Computed values

Within rVV10, Pb2As2S3Po2 (P-3m1) (remark: doubtful: the gap is so narrow that the bands may be crossed or inverted) is found to have a calculated smallest direct gap of 0.079 eV.

Within GW (G0W0@r2SCAN), pyrite-type SnO$_{2}$ (Pa$\bar{3}$) ([110], [001] shear strain component = +1.12%) is found to have a calculated smallest direct gap of 2.712 eV. Measurements on unstrained SnO2 (P42/mnm) find a band gap of 3.5 eV (approximate).

NaHgS (C2/m) (at the lattice parameters of NaHgSe) was studied in HSE (remark: doubtful: it relaxed to a cell whose proportions differ from the given one's by over 8%), where its calculated smallest direct gap equals 2.832 eV.

CaBiAsO$_{6}$ (P312) was studied in HSE, where its calculated smallest direct gap equals 3.552 eV and its hole mass (harmonic mean over directions) equals 4.647 m_e.

CsTaN$_{2}$O$_{8}$ (C2/m) was studied in r²SCAN, where its calculated smallest direct gap equals 2.108 eV.

Within HSEsol, Zn$_{2}$Si$_{2}$P$_{3}$Sb (C2) (at the lattice parameters of Zn$_{2}$Si$_{2}$As$_{3}$Sb) is found to have a calculated smallest direct gap of 1.510 eV.

Within HSE, LaBiO$_{3}$ (P$\bar{3}$m1) (at the lattice parameters of YBiO$_{3}$) is found to have a calculated smallest direct gap of 3.784 eV.

LiBaSr3B3N6 (R-3m) was studied in HSE, where its calculated smallest direct gap equals 4.352 eV.

PbB$_{2}$F$_{8}$ (P$\bar{3}$m1) was studied in r2SCAN+rVV10, where its calculated smallest direct gap equals 6.568 eV.

rhombohedral S (P = 1.5 GPa) was studied in DD-r2SCANH, where its calculated smallest direct gap equals 3.538 eV.

Within DFT-LDA, Li6TeO6 (R-3) is found to have a calculated smallest direct gap of 2.915 eV.

Sr$_{2}$AgO$_{2}$I (R$\bar{3}$m) was studied in HSEsol, where its calculated smallest direct gap equals 3.813 eV.

Within HSE, MgCdSe2 (Amm2) (+1% biaxial strain in the (100) plane) is found to have a calculated smallest direct gap of 2.317 eV, a median energy of the optical transitions of 6.699 eV, an energy relative to the unstrained cell of 0.496 meV/atom and a mean in-plane stress, positive in tension of 0.373 GPa.

Zr$_{2}$TiS$_{3}$Se$_{3}$ (R3) ([11$\bar{2}$0] axis strained uniaxially by -1%) was studied in r2SCAN0, where its calculated smallest direct gap equals 2.314 eV.

α-MoO$_{3}$ (Pnma) was studied in M06-2X, where its calculated smallest direct gap equals 7.191 eV. Experimentally, MoO3 (orthorhombic alpha-MoO3, Pnma) has a smallest direct gap of 3.2 eV (nanostructure, diffuse reflectance spectroscopy).

alpha-Zn$_{3}$P$_{2}$ (P4$_{2}$/nmc) (-3% (001) biaxial strain, out-of-plane dimension fixed) was studied in revPBE0, where its calculated smallest direct gap equals 1.769 eV. In the lab, unstrained Zn3P2 (P42/nmc) shows a band gap of 1.5 eV (300 K, direct).

Within r2SCANh, SnS2 (P21/c) is found to have a calculated smallest direct gap of 3.037 eV. Experimentally, SnS2 (CdI2 type, P-3m1) has a smallest direct gap of 2.88 eV (single crystal, forbidden direct transitions, optical absorption).

RuAl$_{2}$ (Fddd) (ε$_{biax}$ = +1% in the (001) plane) was studied in HSE12, where its calculated smallest direct gap equals 1.887 eV.

Within mTASK, Pb3CdSSe3 (Imm2) (+2% uniaxial strain along [100], other dimensions held) is found to have a calculated smallest direct gap of 2.214 eV.

C30H36Br2N2O4 (P-1) was studied in optB88-vdW, where its calculated smallest direct gap equals 1.804 eV.

Within GW (G0W0@HSE06), BaCaAg$_{2}$As$_{2}$ (P$\bar{3}$m1) ([11$\bar{2}$0] axis strained uniaxially by -0.75%) is found to have a calculated smallest direct gap of 0.483 eV.

NaTiSe$_{4}$ (P2$_{1}$/c) (+3% (010) biaxial strain, out-of-plane dimension fixed) was studied in r²SCAN, where its calculated smallest direct gap equals 1.282 eV.

Within MVS, CdTe (P4$_{2}$/mnm) ([001], [110] shear strain component = +3.38%) is found to have a calculated smallest direct gap of 2.388 eV. Experimentally, unstrained CdTe (zincblende, F-43m) has a band gap of 1.56 eV (300 K).

ZnAl$_{2}$O$_{4}$ spinel (Fd$\bar{3}$m) was studied in r2SCANh, where its calculated smallest direct gap equals 5.695 eV.

Within HSE, ordered Mg$_{0.6}$Hg$_{0.4}$Se (R3m) (at the lattice parameters of Cd$_{3}$Hg$_{2}$Se$_{5}$) is found to have a calculated smallest direct gap of 0.913 eV.

Cu$_{2}$PbGeS$_{2}$Se$_{2}$ (C2) (at the lattice parameters of Cu$_{2}$CdGeS$_{2}$Se$_{2}$) was studied in HSE, where its calculated smallest direct gap equals 2.044 eV.

Within GW (G0W0@HSE06), Cl (Cmce) (+0.75% uniaxial strain along [100]) is found to have a calculated smallest direct gap of 7.008 eV.

Within r²SCAN, hexagonal Mg$_{3}$BN$_{3}$ is found to have a calculated smallest direct gap of 1.820 eV.

Al$_{2}$TeS$_{4}$ (C2/m) ([010], [100] shear strain component = +4.5%) was studied in DSH, where its calculated smallest direct gap equals 3.103 eV.

Within PBEsol+U, MgCdZn$_{2}$TeSe$_{3}$ (Pm) is found to have a calculated smallest direct gap of 0.370 eV.

Rb$_{2}$I$_{3}$BrF$_{2}$ (I4mm) (at the lattice parameters of Cs$_{2}$I$_{3}$BrF$_{2}$) was studied in HISS, where its calculated smallest direct gap equals 3.075 eV.

Within HSE, Pb$_{3}$Ge$_{3}$S$_{2}$Se$_{4}$ (P$\bar{3}$m1) is found to have a calculated smallest direct gap of 0.429 eV.